Crystal	Symmetry	measured	Theory	Result
BaIr2P2	P4/nmm	BaIr2P2 (I4/mmm): volume = 19.58 Å³/atom (diffraction)	r2SCAN meta-GGA	volume 20.0 Å³/atom
Ta4VSb4	I4/m	-	r2SCAN meta-GGA	shear modulus 44.5 GPa; Young's modulus 115 GPa
KBiO2	Fdd2	-	HSE06 hybrid DFT	computed least direct gap 3.67 eV
rubidium hexafluoroantimonate	R-3	-	HSE06 hybrid DFT	computed band gap 7.77 eV
Rb2Mn3F12	R-3m	-	r2SCAN+U	formation energy -2.82 eV/atom
LiVF3	I4122	-	r2SCAN meta-GGA	volume 16.4 Å³/atom
ZnGe2As2	I41/amd	-	r2SCAN meta-GGA	volume 22.7 Å³/atom
LiMnCrF6	P-31c	LiMnCrF6 (phase not stated): saturation moment per atom = 0.456 μB (4.2 K)	r2SCAN meta-GGA	magnetic moment 0.22 μB/atom